With DFT (PBE), we obtain for NiCoSi4 in R-3m, #166 (using the RuCoSi4 cell parameters) an average nearest-neighbor distance of 2.374 Å and a mean bond length between the Ni site and its 8 nearest neighbours of 2.427 Å.

With r2SCAN+D3(BJ), we obtain for cristobalite-type BPO4 (biaxially strained by +0.75% in the (001) plane) a strain energy E_s of -0.070 meV/atom and a half-trace of the in-plane stress tensor (compression negative) of 0.679 GPa.

Calculations on Ta3Mo2VC6 in Pm, #6 with SevenNet-0 (machine-learned potential) yield a lowest q = 0 optical phonon frequency ν_opt (minus sign if imaginary) of -36.81 cm⁻¹.

With DFT (PBE), we obtain for CuAlSiSe4 in I-4, #82 (remark: doubtful) a directionally averaged hole effective mass (harmonic mean) of 0.496 mₑ.

Calculations on WMo3S8 in Imm2 with GFN1-xTB (tight binding) (remark: doubtful: it relaxed to a cell whose proportions differ from the given one's by over 8%; without LO-TO splitting) yield a highest Γ-point phonon frequency of 429 cm⁻¹.

With DFT (PBEsol), we obtain for Li8WO6 in R-3, #148 (biaxially strained by -3% in the (0001) plane) a unit-cell parameter a of 5.209 Å, a c-axis lattice parameter of 15.65 Å, a density ρ of 4.544 g/cm3, an average nearest-neighbor distance of 1.871 Å, a shortest Li–X distance (X in the first shell) of 1.815 Å and a longest Li–neighbour distance in the first coordination sphere of 2.530 Å.

With PBE+D3(BJ), we obtain for TaSnS2Se2 in P-6m2, #187 a density ρ of 6.683 g/cm3, an average nearest-neighbor distance of 2.605 Å, a unit-cell parameter a of 3.502 Å, a c-axis lattice parameter of 12.20 Å and a mean bond length between the Sn site and its 6 nearest neighbours of 2.595 Å.

With r2SCAN+rVV10, we obtain for Li2PbNb2O7 in I4/mmm, #139 an electron band mass of 0.47 mₑ.

With r2SCAN meta-GGA, we obtain for rhombohedral LaAlO3 in R-3c, #167 a calculated VBM–CBM gap of 4.57 eV. In experiments on LaAlO3 (R-3c), the band gap is 5.6 eV (perovskite).

With PET-OMAD-S (machine-learned potential), we obtain for ZnSiN2 in R3m, #160 (biaxially strained by -0.8% in the (0001) plane) a strain energy E_s of 1.785 meV/atom and a half-trace of the in-plane stress tensor (compression negative) of -3.361 GPa.

Calculations on IrWO5 in Amm2 (-1% uniaxial strain along [010]) with DFT (PBEsol) yield an electronic DOS in a window of about ±0.2 eV centered on the Fermi energy of 0.236 states/eV per atom, a strain energy E_s of 1.645 meV/atom and a σ_uniaxial (tensile > 0) of -4.153 GPa.

Calculations on Mn2FeNi in P4/mmm (-1.5% uniaxial strain along [110]) with DFT (PBE) yield a volume per atom of 11.7 Å^3/atom.

Calculations on TiTaVSi6 in P2, #3 with DFT (PBE) yield a calculated VBM–CBM gap of 0.00 eV.

With r2SCAN meta-GGA, we obtain for HfTi2W3N6 in P3m1 a unit-cell parameter a of 2.890 Å, a c-axis lattice parameter of 16.96 Å, a density ρ of 12.31 g/cm3 and an average nearest-neighbor distance of 2.174 Å.

With TPSS, we obtain for Zr3TiO8 in I-42m, #121 (remark: doubtful: it includes the strain energy of another functional's geometry) a formation energy from the elements of -3.38 eV atom⁻¹.

With LDA (VWN), we obtain for 1T-PtSe2 in P-3m1, #164 an electronic DOS in a window of about ±0.2 eV centered on the Fermi energy of 0.255 states/eV per atom and a mean magnitude of the group velocity on the Fermi surface of 4.804 10⁵ m/s.

Calculations on Ge5SiN8 in I-4, #82 with DFT-LDA yield an electron band mass of 0.28 mₑ.

Calculations on WMo2ReTe8 in Pmm2 with MACE-MPA-0 (machine-learned potential) (remark: doubtful: it includes the strain energy of another functional's geometry) yield a formation energy from the elements of -0.15 eV atom⁻¹.

Calculations on a 2D sheet of InGaS2 (ε_biax = -1% in plane) with PET-MAD-S 1.6 (machine-learned potential) yield a strain energy E_s of 1.842 meV/atom and an average in-plane stress σ_2D (+ tensile, − compressive) of -1.002 N/m.

With r2SCAN meta-GGA, we obtain for Si3GeSn2 in Imm2 (+2% biaxial strain in the (001) plane) a longest Sn–neighbour distance in the first coordination sphere of 2.761 Å and a (001) out-of-plane strain of -1.592 %.

Calculations on Sn3Ge4Si3 in R3m, #160 (shear strain of +1.8% between the [1-100] and [0001] directions) with DFT (PBEsol) yield an average nearest-neighbor distance of 2.499 Å, a shortest Si–X distance (X in the first shell) of 2.383 Å and a longest Si–neighbour distance in the first coordination sphere of 2.594 Å.

Calculations on RuNiSi3 in I4mm, #107 with DFT (PBE) yield a volume per atom of 12.7 Å^3/atom.

With DFT (PBEsol), we obtain for Li8HfO6 in R-3, #148 (biaxially strained by +1.6% in the (0001) plane) a unit-cell parameter a of 5.530 Å, a c-axis lattice parameter of 15.21 Å, a density ρ of 4.082 g/cm3, an average nearest-neighbor distance of 1.945 Å, a shortest O–X distance (X in the first shell) of 1.900 Å and a longest O–neighbour distance in the first coordination sphere of 2.430 Å.

With HSE06@PBE, we obtain for w-BN in P6_3mc, #186 (+1% uniaxial strain parallel to [11-20]) a calculated VBM–CBM gap of 6.58 eV. Experiment gives unstrained BN (hexagonal layered, P63/mmc) a band gap of 6.08 eV (two-photon excitation spectroscopy).

Calculations on wurtzite CdTe in P6_3mc, #186 (P = 1.5 GPa) with DFT (PBE) yield a volume per atom of 34.8 Å^3/atom. Experimentally, CdTe (F-43m) at ambient pressure has a volume of 34.01 Å³/atom (diffraction).

With SevenNet-l3i5 (machine-learned potential), we obtain for KBiNb2O6 in P4/mmm, #123 a Voigt–Reuss–Hill shear modulus of 37.17 GPa, a modulus of elasticity (Hill average) of 103.3 GPa, a second-order elastic constant C11 of 277.3 GPa, a second-order elastic constant C12 of 101.3 GPa, a second-order elastic constant C13 of 83.85 GPa and a second-order elastic constant C33 of 303.2 GPa.

With DFT (PBE), we obtain for cubic BaZrO3 in Pm-3m (+2.4% uniaxial strain along [111]) a calculated min. direct gap of 3.316 eV. Experiment gives unstrained BaZrO3 (cubic perovskite, Pm-3m) a smallest direct gap of 5.3 eV (Γ-Γ).

Calculations on CdHgBr4 in P-4m2 (+2% biaxial strain in the (001) plane) with GW (G0W0@PBE) yield a calculated min. direct gap of 2.998 eV.

With DFT (PBE), we obtain for ZrTaSiGe in Pmmm, #47 (using the TiTaSiGe cell parameters) an average nearest-neighbor distance of 2.607 Å and a mean bond length between the Zr site and its 4 nearest neighbours of 2.635 Å.

With DFT (PBE), we obtain for a 2D sheet of CeTe3 (ε_biax = -1% in plane) an electron work function of 4.48 eV.

Calculations on BaCu2O2 in I4_1/amd, #141 (biaxially strained by -4.5% in the (100) plane) with LDA+U yield a volume per atom of 14.9 Å^3/atom. In the lab, unstrained BaCu2O2 (I41/amd) shows a volume of 16.48 Å³/atom (diffraction).

With DFT-LDA, we obtain for Hf3Si3N8 in Pm, #6 (using the Ge3Si3N8 cell parameters) an electron band mass of 0.75 mₑ.